{"compound": "Nb2Pd", "space_group": "I4/mcm", "system": "-0.8% biaxial strain in the (001) plane", "method": "r2SCAN meta-GGA", "lattice constant a [Å]": 6.322, "c-axis length [Å]": 5.183, "density [g/cc]": 9.371, "⟨dNN⟩ [Å]": 2.648, "minimum first-shell distance around Pd [Å]": 2.591, "distance from palladium to the furthest atom in its first coordination sphere [Å]": 2.735}
{"compound": "SrO₃", "space_group": "Aea2, #41", "method": "r2SCAN meta-GGA", "lattice constant a [Å]": 5.868, "unit-cell edge length b [Å]": 6.528, "c-axis length [Å]": 5.951, "density [g/cc]": 3.951, "⟨dNN⟩ [Å]": 1.716, "minimum first-shell distance around Sr [Å]": 2.515}
{"compound": "rutile SnO2", "space_group": "P42/mnm", "system": "+1.2% biaxial strain in the (110) plane", "method": "r2SCAN meta-GGA", "lattice constant a [Å]": 4.778, "c-axis length [Å]": 3.239, "density [g/cc]": 6.770, "⟨dNN⟩ [Å]": 2.069, "minimum first-shell distance around Sn [Å]": 2.055, "distance from tin to the furthest atom in its first coordination sphere [Å]": 2.089, "experiment": "unstrained SnO2 (cassiterite, P42/mnm): density 7 g/cm³ (synthetic); unstrained SnO2 (tetragonal, P42/mnm): a = 4.737, c = 3.185 Å"}
{"compound": "Na₃H₂F", "space_group": "Immm, #71", "system": "at 1.5 GPa", "method": "r2SCAN meta-GGA", "lattice constant a [Å]": 3.288, "unit-cell edge length b [Å]": 4.639, "c-axis length [Å]": 9.878, "density [g/cc]": 1.983, "⟨dNN⟩ [Å]": 2.310, "average nearest-neighbor distance at the 6-coordinate Na site [Å]": 2.324}
{"compound": "AgCuAl₂Te₄", "space_group": "I4̄, #82", "method": "r2SCAN meta-GGA", "lattice constant a [Å]": 6.188, "c-axis length [Å]": 12.12, "density [g/cc]": 5.265, "⟨dNN⟩ [Å]": 2.632, "minimum first-shell distance around Te [Å]": 2.601, "distance from tellurium to the furthest atom in its first coordination sphere [Å]": 2.770}
{"compound": "Au₂Nb₃", "space_group": "I4/mmm, #139", "system": "at 3 GPa", "method": "r2SCAN meta-GGA", "lattice constant a [Å]": 3.540, "c-axis length [Å]": 14.05, "density [g/cc]": 12.69, "⟨dNN⟩ [Å]": 2.758, "avg. 1NN shell distance (Nb site) [Å]": 3.014, "experiment": "Au2Nb3 (I4/mmm) at ambient pressure: a = 3.38, c = 15.18 Å (diffraction)"}
{"compound": "Cu3Ge", "space_group": "I4/mmm", "method": "r2SCAN meta-GGA", "lattice constant a [Å]": 3.683, "c-axis length [Å]": 7.295, "density [g/cc]": 8.838, "⟨dNN⟩ [Å]": 2.592}
{"compound": "CdZn₄S₃Te₂", "space_group": "R3m, #160", "method": "HSE06 hybrid DFT", "lattice constant a [Å]": 4.108, "c-axis length [Å]": 50.43, "density [g/cc]": 4.904, "⟨dNN⟩ [Å]": 2.422, "minimum first-shell distance around Zn [Å]": 2.329, "distance from zinc to the furthest atom in its first coordination sphere [Å]": 2.654}
{"compound": "TeSe₂", "space_group": "R3̄m, #166", "system": "+1% biaxial strain in the (0001) plane", "method": "r²SCAN+D3(BJ)", "lattice constant a [Å]": 3.974, "c-axis length [Å]": 18.57, "density [g/cc]": 5.601, "⟨dNN⟩ [Å]": 2.822, "minimum first-shell distance around Te [Å]": 2.822, "distance from tellurium to the furthest atom in its first coordination sphere [Å]": 2.822}
{"compound": "Ge₃Si₂C", "space_group": "I4̄m2, #119", "system": "+1% biaxial strain in the (001) plane", "method": "r2SCAN meta-GGA", "lattice constant a [Å]": 3.734, "c-axis length [Å]": 15.71, "density [g/cc]": 4.339, "⟨dNN⟩ [Å]": 2.250, "minimum first-shell distance around C [Å]": 2.151, "distance from carbon to the furthest atom in its first coordination sphere [Å]": 2.151}
{"compound": "Cu₂CdSiSe₂Te₂", "space_group": "C2, #5", "method": "HSE06 hybrid DFT", "lattice constant a [Å]": 12.79, "unit-cell edge length b [Å]": 5.964, "c-axis length [Å]": 5.948, "density [g/cc]": 5.563, "⟨dNN⟩ [Å]": 2.447, "interaxial angle β in the conventional cell [degrees]": 116.4}
{"compound": "SnGe3SeTe3", "space_group": "Pm", "system": "-0.5% biaxial strain in the (001) plane", "method": "r²SCAN+rVV10", "lattice constant a [Å]": 4.711, "unit-cell edge length b [Å]": 4.090, "c-axis length [Å]": 11.65, "density [g/cc]": 5.906, "⟨dNN⟩ [Å]": 2.698, "minimum first-shell distance around Ge [Å]": 2.517}
{"compound": "LaY₂NC₂", "space_group": "P3̄m1, #164", "system": "-1% biaxial strain in the (0001) plane", "method": "r2SCAN meta-GGA", "lattice constant a [Å]": 3.573, "c-axis length [Å]": 9.163, "density [g/cc]": 5.816, "⟨dNN⟩ [Å]": 2.539, "minimum first-shell distance around Y [Å]": 2.485, "distance from yttrium to the furthest atom in its first coordination sphere [Å]": 2.561}
{"compound": "Cd2HgS2Se", "space_group": "P1", "method": "HSE06 hybrid DFT", "lattice constant a [Å]": 4.095, "unit-cell edge length b [Å]": 7.282, "c-axis length [Å]": 10.37, "density [g/cc]": 6.571, "⟨dNN⟩ [Å]": 2.478}
{"compound": "Au₂AgZn", "space_group": "Pm, #6", "method": "DFT (PBEsol)", "lattice constant a [Å]": 2.857, "unit-cell edge length b [Å]": 4.294, "c-axis length [Å]": 5.447, "density [g/cc]": 14.55, "⟨dNN⟩ [Å]": 2.657, "interaxial angle β in the conventional cell [degrees]": 104.4}
{"compound": "CsK₃H₄", "space_group": "I4/mmm, #139", "method": "r2SCAN meta-GGA", "lattice constant a [Å]": 5.916, "c-axis length [Å]": 11.66, "density [g/cc]": 2.068, "⟨dNN⟩ [Å]": 2.847, "minimum first-shell distance around Cs [Å]": 2.958, "distance from cesium to the furthest atom in its first coordination sphere [Å]": 3.114}